Computed values

When cubic perovskite NiTlF3 (+1% (110) biaxial strain) is calculated with Hartree-Fock, the largest spin moment on one atom is 1.919 μB.
We ran BEEF-vdW on C14H10Br4FeS9 (#2) and found that its magnetic moment is 0.13 μB/atom.
When Sn2VS2Te2Se2 (#12) is calculated with PBEsol+DMFT, the largest lasting moment of a d shell in the paramagnet is 1.245 μB, the largest instantaneous moment of a d shell is 2.128 μB and the mass enhancement of the quasiparticles is 1.797.
When VTaCTe2 (P3m1) is calculated with mBEEF, the calculated band gap is 0.00 eV.
We ran rVV10 on AlBi2Se4 (R-3m) and found that its formation energy is -0.37 eV/atom.
We ran r²SCAN on CoCdCsH6 (#149) (under 3 GPa pressure) and found that its volume is 12.7 Å³/atom.
When Co2RuMgC (#123) (+3% (001) biaxial strain) is calculated with optPBE-vdW, the magnetic moment is 0.38 μB/atom.
When C8H6P2O2Te4 (P-1) (at 1.5 GPa) is calculated with HSE06+D3(BJ), the calculated band gap is 0.00 eV.
We ran r²SCAN on SnAg2BeTe4 (#40) and found that its formation energy is -0.19 eV/atom.
When Re6V5Si (#65) (lattice fixed to that of V5Mn6Si) is calculated with GGA-PBEsol, the calculated band gap is 0.00 eV.
When Ru3Ta (#139) is calculated with M06-SX, the density of states within about 0.2 eV of the Fermi level is 0.655 states/eV per atom and the mean Fermi velocity is 6.760 10⁵ m/s.
We ran LDA on C10H4N2S2 (#2) (-1% (010) biaxial strain) (remark: doubtful) and found that its hole mass (harmonic mean over directions) is 2.147 m_e.
Measurements on MgO (Fm-3m) find a Poisson's ratio of 0.184 (rock salt, 293 K, Hill average of single-crystal constants, resonance), a longitudinal speed of sound of 9.67 km/s (rock salt, 300 K, Hill average of single-crystal constants, ultrasonic pulse), a transverse speed of sound of 6.041 km/s (periclase, 298 K, isotropic average from single crystal, ultrasonic interferometry) and a Debye temperature of 942 K (298 K, from elastic constants, sound velocities). When rock-salt MgO is calculated with optPBE-vdW, the Poisson's ratio (Hill average) is 0.183, the longitudinal speed of sound in a polycrystal is 9.575 km/s, the transverse speed of sound in a polycrystal is 5.965 km/s and the elastic Debye temperature is 922.0 K.
We ran evGW0@r2SCAN on PbRbCl3 (#148) and found that its calculated smallest direct gap is 6.049 eV.
When CuGeF6 (#143) is calculated with r²SCAN, the volume is 11.8 Å³/atom.
We ran LDA on YF3 (#59) and found that its calculated band gap is 6.83 eV.
When Sn2HfSSe5 (#156) is calculated with HSE06+D3, the calculated smallest direct gap is 1.744 eV.
When SrO2 (#15) (shear strain of +0.75% between the [010] and [001] directions) is calculated with HSE06 (remark: doubtful: the differences between the cells may be largely numerical noise or rounding), the hole mass (harmonic mean over directions) is 1.610 m_e.
We ran MS-PBEl on Zn5RuSc (#123) (+2.4% biaxial (001) strain at constant perpendicular cell length) and found that its density of states within about 0.2 eV of the Fermi level is 0.610 states/eV per atom.
When TaBaP2 (#166) is calculated with PET-MAD-S 1.6 (machine-learned potential), the elastic constant C44 is 77.27 GPa, the Poisson's ratio (Hill average) is 0.237, the longitudinal speed of sound in a polycrystal is 4.894 km/s, the transverse speed of sound in a polycrystal is 2.873 km/s and the elastic Debye temperature is 336.3 K.
When C4H6N6O3 (C2/c) at ambient pressure is measured, the volume is 9.76 Å³/atom (100 K, diffraction). When C4H6N6O3 (#15) (under 2 GPa pressure) is calculated with r2SCAN+D3(BJ)-ATM, the volume is 8.5 Å³/atom.
We ran SevenNet-0 (machine-learned potential) on W5Ti4Ta (#123) and found that its volume is 16.0 Å³/atom.
When GeS (Pnma) is measured, the formation enthalpy is -69 kJ/mol (298 K). We ran r²SCAN on alpha-GeS (remark: doubtful: it includes the strain energy of another functional's geometry) and found that its formation energy is -0.28 eV/atom.
When SnPb2S3 (#59) (-1% (001) biaxial strain) is calculated with r²SCAN, the calculated smallest direct gap is 0.904 eV.
When ZnPb5S3Te3 (#156) is calculated with r²SCAN, the volume is 29.4 Å³/atom.
Measurements on TiO2 (I41/amd) find a hole mass of 0.8 m_e (anatase, 298 K). We ran vdW-DF-cx on anatase TiO2 (#141) and found that its hole mass (harmonic mean over directions) is 1.415 m_e.
We ran r²SCAN on MgTiAg4 (Cmmm) (+1.5% uniaxial strain along [100]) and found that its volume is 17.3 Å³/atom.
We ran GGA-PBEsol on WCrTa (#115) and found that its volume is 15.3 Å³/atom.
We ran SevenNet-l3i5+D3(BJ) (machine-learned potential) on NiHgF6 (R-3) and found that its volume is 13.0 Å³/atom.
We ran TASK on C12H6N2O2S2 (#14) (under 2 GPa pressure) (remark: doubtful) and found that its electron effective mass is 2.35 m_e.
When ReTe2Cl12 (#2) is calculated with PBEsol+SOC, the largest spin moment on one atom is 2.066 μB and the largest orbital moment on one atom, in size is 0.077 μB.
When CrTiP (#189) (+2.4% biaxial (0001) strain at constant perpendicular cell length) is calculated with r²SCAN, the calculated band gap is 0.00 eV.